crystal & symmetry & experimental value & method & atomic volume [Å3/atom] \\
\hline
TlCa2I5 & Cc & - & GGA-PBE & 45.0 \\
K2(H2SO4)(HSO4)2 & Fdd2 & - & r2SCAN+rVV10 & 13.5 \\
CuPt-ordered InSb0.5As0.5 & - & - & r²SCAN & 31.8 \\
CoNiAl2 & P4/mmm & - & r²SCAN & 11.7 \\
Mg2AsN3 & Cc & - & r²SCAN & 11.9 \\
Mn3Hg13S4 & C2/m & - & r2SCAN+rVV10 & 22.4 \\
bismuth oxide & Pnma & Bi2O3 (P-421c): volume = 16.91 Å³/atom (diffraction) & GGA-PBE & 17.2 \\
AgRhRuBr6 & Fdd2 & - & r2SCAN+rVV10 & 25.1 \\
Li2RhAl & F-43m & volume = 13.57 Å³/atom (diffraction) & r²SCAN & 13.2 \\
Na4Co3O8 & P1 & - & r2SCAN+U & 10.9 \\
CuZnTi2O6 & Pc & - & r2SCAN+U & 10.2 \\
Lu3CuZn2In3 & P-62m & - & r²SCAN & 20.6 \\
iron(III) selenide & Cc & - & r²SCAN & 24.7 \\
YZn2Ga2 & I4/mmm & - & r²SCAN & 17.9 \\
GdZnIn & P6_3mc & - & GGA-PBE & 23.6 \\
YHfSe2F3 & Imm2 & - & r²SCAN & 27.1 \\